Computed values

* Ba2NbTiO6 (P4/mmm), K substituting for Ba, 1 in 6: DFT-PBE (remark: doubtful) substitution energy 1.52 eV
* zinc-blende BP (F-43m), Ge substituting for P, 1 in 16: DFT (r2SCAN) lattice constant a 4.546 Å, mean distance from the doped site to its 4 nearest neighbours 2.056 Å, change in volume per atom 0.915 %
* Cd2SSe (P3m1): DFT-PBE bulk modulus 48 GPa
* GeSi11 (P3m1), neutral Si_{Ge}, 48-atom cell, Si-rich growth conditions: PW91 (remark: doubtful: it includes the strain energy of another functional's geometry) formation energy 0.23 eV
* rhombohedral MoS2, free-standing 2D crystal, 5-layer: HSE06@PBE theoretical band gap 1.30 eV
* InGa2Al2As2P3 (Cm): GFN1-xTB (tight binding) bulk modulus 68 GPa
* Ag3Sb (Pmmn), (100) surface plane, 9.8 Å thick layer: PBEsol+D3 (remark: doubtful: it includes the strain energy of another functional's geometry) surface energy 1.11 J/m2
* α-Sr2CrO4 (I4/mmm), (001) surface plane, 6.4 Å thick layer: DFT-PBEsol density of states within about 0.2 eV of the Fermi level 0.450 states/eV per atom, spin polarisation near the Fermi level 96.85 %, largest spin moment on one atom 1.759 μB
* In2SeS (Cm), free-standing 2D crystal, 2-layer: r²SCAN+D3(BJ) cleavage energy 0.43 J/m2
* NiAs-type TiAs (P63/mmc), (11-20) surface, 7.2 Å film: DFT-PBEsol mean distance to the nearest neighbour 2.500 Å, distance between the film's outermost nuclei 5.732 Å, shortest distance between two atoms 2.469 Å
* Cd2Zn3S4Se (R3m): DFT-PBE (remark: doubtful: it includes the strain energy of another functional's geometry) formation energy -0.72 eV/atom
* GeBi2Te4 (R-3m), Sn_{Bi}, 1/8 substitution: rev-vdW-DF2 lattice constant a 4.338 Å, lattice constant c 41.37 Å, mean distance from the doped site to its 6 nearest neighbours 3.149 Å, change in volume per atom -1.228 %
* Ca3SSe2 (P-6m2), (11-20) surface plane, 4.1 Å thick layer: DFT-PBE mean distance to the nearest neighbour 2.746 Å, distance between the film's outermost nuclei 2.224 Å, shortest distance between two atoms 2.697 Å
* CaMg3H8 (Immm), Ga_{Mg} (site 1 of 2), 1/6 substitution: DFT (r2SCAN) (remark: doubtful) net spin moment of the cell 0.481 μB, largest spin moment on one atom 0.105 μB
* α-PbF2: HSE06@PBE theoretical band gap 5.53 eV; vs observed: PbF2 (phase not stated): band gap = 5.8 eV (300 K)
* PbSiGe2 (P3m1), (11-20) surface plane, 10.6 Å thick layer: DFT (LDA) work function 4.45 eV
* Al3InAsSb3 (R3m), (11-20) surface, 13.0 Å film: HSEsol ionization energy 5.08 eV
* AlB2N3 (I-4m2), (100) surface plane, 4.1 Å thick layer: DFT-PBEsol mean distance to the nearest neighbour 1.581 Å, distance between the film's outermost nuclei 2.833 Å, shortest distance between two atoms 1.512 Å
* Rh, (311) thin film, thickness ≈ 11 Å, Co substituted for the outermost Rh: DFT-PBE net magnetic moment 0.48 μB/atom
* Sn2S3Se (Pm), free-standing 2D crystal, 2-layer: LDA (VWN) theoretical smallest direct gap 0.924 eV
* α-quartz SiO2: HSE06@PBE theoretical widest gap near the Fermi level 7.674 eV, theoretical gap between filled and empty levels 7.674 eV; vs observed: optical gap = 9.65 eV (low-loss EELS onset)
* PtCuAl2 (P4mm), Ni_{Pt}, 1/8 substitution: BLYP (remark: doubtful: it includes the strain energy of another functional's geometry) substitution energy 0.58 eV
* Ca4SbAsSe (P3m1): DFT (LDA) (remark: doubtful: it includes the strain energy of another functional's geometry) energy of mixing from Ca4Sb2Se and Ca4As2Se in the P-6m2 structure 0.918 meV/atom
* ScInAlN3 (Imm2), (010) surface plane, 8.9 Å thick layer: WC ionization energy 4.43 eV